DSH run on MgZn2O3 (P3m1), +1.2% uniaxial strain along [11-20] finished: computed band-gap energy = 4.4 eV [expt.: MgZn2O3 (alloy, P63mc): band gap 3.99 eV (film, optical transmission)]
LDA run on GaBPAs (R3m, rhombohedral) finished: computed Eg (direct) = 1.175 eV
rVV10 run on Bi₂OS₂ (P4/nmm, tetragonal) finished: K0 = 65 GPa
HSE06 run on Ca₂RhZnO₆ (C2/m, monoclinic), at 10 GPa finished: computed band-gap energy = 0.7 eV
PBEsol run on Cd₃S₂Se (P4̄m2, tetragonal) finished: harmonic average of the effective mass of holes over crystal directions = 0.244 m0
HSE06 run on Ti3InN (Pm-3m), -1.6% uniaxial strain along [001] finished: V/N = 15 Å³ per atom
r2SCAN run on V10MnCuSi4 (I-42m), at 10 GPa finished: volumetric strain = -4.288 %
SCAN run on NbNi₂Si₂ (I4/mmm, tetragonal) finished: DOS near EF (about ±0.2 eV) = 0.546 states/eV per atom